Simulation summary

orthorhombic ordered Cd0.75Hg0.25Se0.5Te0.5 (space group Pmm2, orthorhombic)
functional: Stillinger-Weber (force field)
bulk modulus: 47 GPa

orthorhombic ordered Hf0.75Ti0.25B (space group Cmmm, orthorhombic)
functional: MACE-MPA-0 (machine-learned potential)
bulk modulus: 183 GPa

tetragonal HgZn2SeTe2 (space group I-4m2, tetragonal)
functional: PET-OMat-S (machine-learned potential)
bulk modulus: 42 GPa

tetragonal NiAg2Cu4 (space group I4mm, tetragonal)
functional: PET-OMat-S (machine-learned potential)
bulk modulus: 126 GPa

bcc Sc
functional: RPBE
bulk modulus: 51 GPa
measured: Sc (α, close-packed hexagonal, P63/mmc): bulk modulus 56.6 GPa (300 K)

HfSi3C2Ge2 (space group Pmm2)
functional: PET-MAD-S 1.6 (machine-learned potential)
bulk modulus: 117 GPa

HfVSi4 (space group Amm2)
functional: SevenNet-0 (machine-learned potential)
bulk modulus: 138 GPa

Ir
functional: DFT (r2SCAN)
bulk modulus: 380 GPa
measured: bulk modulus 355 GPa

SrB6 (space group Pm-3m)
functional: MACE-MPA-0 (machine-learned potential)
bulk modulus: 160 GPa

TaRu2Co (space group P4/mmm)
functional: DFT (PBE)
bulk modulus: 267 GPa

orthorhombic Y2Se2HI (space group Pmm2, orthorhombic)
functional: PET-MAD-S 1.6 (machine-learned potential)
bulk modulus: 31 GPa

monoclinic ordered Ge1.5Si1.5N4 (space group C2, monoclinic)
functional: PET-OMat-S (machine-learned potential)
bulk modulus: 216 GPa